At the r2SCAN+rVV10 level, Rb2HgCdCl6 in I4/m shows a cell volume per atom of 27.7 Å³/atom. At the r2SCAN+U+rVV10 level, alpha-chromium oxide hydroxide in R3m, rhombohedral shows a cell volume per atom of 8.6 Å³/atom. As measured, CrO(OH) (R3m) has a volume of 8.56 Å³/atom (300 K, diffraction). According to r2SCAN, Y2Cu3Zn in Fmmm has a cell volume per atom of 18.7 Å³/atom. According to r2SCAN, Rb2InPuO6 in Fm-3m has a cell volume per atom of 14.9 Å³/atom.